Calculated properties

compound	symmetry	system	theory	result	lab value
molybdenum triboride	R-3m, No. 166	(11-23)-oriented surface	DFT-r2SCAN	surface energy 2.8 J/m^2	-
Ti3SnC	P4/mbm, No. 127	nonmagnetic calculation	DFT-r2SCAN	heat of formation -0.7 eV per atom	-
AlThSbO6	P-31c, No. 163	-	DFT-HSE06	heat of formation -2.8 eV per atom	-
Ag2CdGeTe4	I-4	(102) surface	DFT-r2SCAN	surface energy 0.3 J/m^2	-
tetragonal chromium monoboride	-	-	DFT-PBEsol	heat of formation -0.6 eV per atom	CrB (Cmcm): formation enthalpy -75.31 kJ/mol (298 K)
Sr16Cu7MnO28	P1, No. 1	-	r²SCAN+U	ρ_calc 5.39 g/cm³; decomposition energy ΔE_d (compound minus competing phases) 17 meV per atom	-
TaNb2W2	Cmcm	dilute Ba solute	DFT-r2SCAN	solution energy of Ba 5.15 eV; enthalpy of solution of Ba at saturation 5.15 eV; volume change per Ba solute atom 11.0 Å3	-
BaAg2O2	I41/amd, No. 141	-	DD-r²SCANH with spin-orbit coupling	E_g^dir − E_g (DD-r2SCANH) 0.00 eV	-
Zr5NiSn3	P63/mcm	(0001) surface, no spin	DFT-r2SCAN	WF 3.4 eV	-
arsenic(III) selenide	R-3m, No. 166	-	r²SCAN+D4	heat of formation -0.1 eV per atom	As2Se3 (phase not stated): formation enthalpy -24.5 kcal/mol (298 K)
Ti2Te	Pnma, No. 62	(101)-oriented surface	DFT-r2SCAN	surface energy 1.0 J/m^2	-
Zr2GeAsTe2	P-4m2, No. 115	-	r²SCAN+rVV10	mean atomic volume 24 Å³/atom	-
rock-salt calcium selenide	Fm-3m, No. 225	-	r²SCAN+rVV10	ρ_calc 3.83 g/cm³; decomposition energy ΔE_d (compound minus competing phases) -394 meV per atom; crystal binding energy relative to isolated atoms 4.79 eV per atom	density 3.82 g/cm³, cohesive energy 776 kJ/mol (heats of formation)
ThTe2Br2	C2/m, No. 12	-	r²SCAN+rVV10	magnetization M 0.0 μB/atom	-
SrBi2Te4	Pnma	-	DFT-r2SCAN	mean atomic volume 36 Å³/atom	-
La4Pd3Sn	Pmm2	-	r²SCAN+rVV10	heat of formation -0.8 eV per atom	-
zircon-type scandium vanadate	-	(100)-oriented surface, on: anion	r²SCAN+U	energy of adsorption E_ad of H bound to an anion -0.12 eV	-
EuRh2B2N	I4/mmm	neutral N vacancy	DFT-r2SCAN	ΔM_tot per vacancy 0.38 Bohr magnetons	-
Sc3GeTe2	P-3m1	-	r²SCAN+rVV10	mean atomic volume 24 Å³/atom	-
RbGd2CuTe4	Cmcm, No. 63	(130)-oriented surface	r²SCAN+rVV10	surface energy 0.5 J/m^2	-
Cu3AsTe4	P-43m, No. 215	-	DFT-r2SCAN	heat of formation -0.1 eV per atom	-
ScHf3Si4	Pm, No. 6	(012)-oriented surface	RPBE	RPBE molecular adsorption energy of N2 -0.39 eV	-
CaIrCu	Imma, No. 74	compare: mixture	RPBE	volume calculated with the RPBE functional 18.02 Å³/atom; ΔE_f (RPBE) -0.311 eV per atom; highest RPBE on-site magnetic moment 0.00 Bohr magnetons	-
ZnInAsTe	R3m, No. 160	-	DFT-HSE06	heat of formation -0.5 eV per atom	-
MnFe7	I4/mmm, No. 139	H(i) defect	DFT-r2SCAN	E_bind (single H interstitial) 0.04 eV; effective volume of one added hydrogen atom 2.0 Å3; Δμ_tot of the cell upon incorporation of a single H atom -0.30 Bohr magnetons; total moment difference M_tot(host) − M_tot(host + one H atom) 0.30 Bohr magnetons	-
orthorhombic gallium ferrite	-	-	r²SCAN+U	ρ_calc 5.51 g/cm³; decomposition energy ΔE_d (compound minus competing phases) 10 meV per atom	density 5.53 g/cm³ (orthorhombic, single crystal, X-ray density, Ga(2-x)Fe(x)O3 with x near 1, X-ray diffraction)
HoPd2Si	Pnma, No. 62	-	DFT-r2SCAN	mean atomic volume 17 Å³/atom	-
CeRhAl	Pnma, No. 62	-	DFT-r2SCAN	mean atomic volume 20 Å³/atom	-
Sc3Tl	Pm-3m, No. 221	-	DFT-r2SCAN	maximum local moment m_max 0.50 Bohr magnetons; saturation magnetization 0.24 T; spin polarization ratio at the Fermi energy (absolute value) 80 %; magnetic energy difference ΔE = E_other − E_FM (lowest-energy other order) 18 meV per magnetic atom	-
rock-salt nickel monoxide	-	-	DFT-r2SCAN	B_0 218 GPa	bulk modulus 192 GPa (low-pressure distorted rock salt, powder, 295 K, synchrotron XRD in diamond anvil cell)
HfV2O6	P42/mnm, No. 136	-	r²SCAN+U	magnetization M 0.2 μB/atom	-
Y4Pt3Ga	Pmm2, No. 25	(001)-oriented surface	the study of adsorption in the RPA (on RPBE's orbitals and structures)	RPA site-preference energy of CO (top minus best other site) -0.02 eV; RPA energy of H at the top site relative to its most stable non-top site 0.19 eV	-